In2O3 (space group C2/m); r2SCAN (remark: doubtful: it includes the strain energy of another functional's geometry); formation energy: -1.75 eV/atom [lab value: In2O3 (C-M2O3 type, Ia-3): formation enthalpy -926 kJ/mol, or -1.92 eV/atom (298 K)]
1T-PtSe2 (space group P-3m1); PBE+D3(BJ); formation energy: -0.38 eV/atom
CoNi2Cu (space group Pmm2, #25); PBEsol; formation energy: 0.06 eV/atom
Na2SbNbO6 (space group Fm-3m, #225); SevenNet-0 (machine-learned potential); formation energy: -2.00 eV/atom
Rb2SnBr3I3 (space group Fmm2, #42); PET-OMAD-S (machine-learned potential); formation energy: -1.17 eV/atom
Rb2Sn2O3 (space group R-3m, #166); PBE (remark: doubtful: it includes the strain energy of another functional's geometry); formation energy: -1.39 eV/atom
Bi2Sb2SeSTe4, ultrathin sheet; PBE; formation energy: -0.23 eV/atom
Mo6IrCu (space group P4/mmm, #123); PBE; formation energy: 0.10 eV/atom
Hf3TiC4 (space group P4/mmm); PBEsol; formation energy: -0.95 eV/atom
HfZrTaSe6 (space group Cm, #8), ultrathin sheet, 1L; PET-OMAD-S (machine-learned potential) (remark: doubtful: it includes the strain energy of another functional's geometry); formation energy: -1.12 eV/atom
Ag2LiCl2Br (space group P3m1); PET-OMat-S (machine-learned potential); formation energy: -0.94 eV/atom
W2Ti2S5Te3 (space group Cm, #8); PET-OMat-S (machine-learned potential) (remark: doubtful: it includes the strain energy of another functional's geometry); formation energy: -0.70 eV/atom
CuPt-ordered InAlP2 (space group R3m, #160); optB88-vdW (remark: doubtful: it includes the strain energy of another functional's geometry); formation energy: -0.46 eV/atom
Zn4Te3Se (space group Amm2, #38); PET-OMAD-S (machine-learned potential); formation energy: -0.45 eV/atom
BiSb (space group P21/m); PET-OMat-S (machine-learned potential); formation energy: 0.01 eV/atom
RhPb2 (space group I4/mcm, #140); PET-OMAD-S (machine-learned potential); formation energy: -0.08 eV/atom
Sb4SeTe5 (space group P2/m, #10), ultrathin sheet, 1L; PBE+D3(BJ); formation energy: -0.07 eV/atom
V5B2Pb (space group I4/mcm); PET-OMAD-S (machine-learned potential); formation energy: -0.27 eV/atom
BiVC2 (space group P6_3mc, #186), ultrathin sheet, 1L; LDA (remark: doubtful: it includes the strain energy of another functional's geometry); formation energy: 1.11 eV/atom
Cd3HgCl5Br3 (space group Cm, #8), ultrathin sheet, 1L; PBEsol+D3(BJ) (remark: doubtful: it includes the strain energy of another functional's geometry); formation energy: -0.96 eV/atom
TaMoSe4 (space group Cm, #8), ultrathin sheet, 1L; r2SCAN (remark: doubtful: it includes the strain energy of another functional's geometry); formation energy: -0.80 eV/atom
Ti2SiGe (space group P-6m2, #187); revPBE (remark: doubtful: it includes the strain energy of another functional's geometry); formation energy: -0.37 eV/atom
Ti2Cl3I3 (space group Pm, #6); PBE+D3(BJ); formation energy: -1.41 eV/atom
ilmenite-type LiTaO3; r²SCAN+D3(BJ); formation energy: -2.91 eV/atom [lab value: LiTaO3 (rhombohedral, R3c): formation enthalpy -1416 kJ/mol (powder, 298 K, oxide melt solution calorimetry with thermochemical cycle)]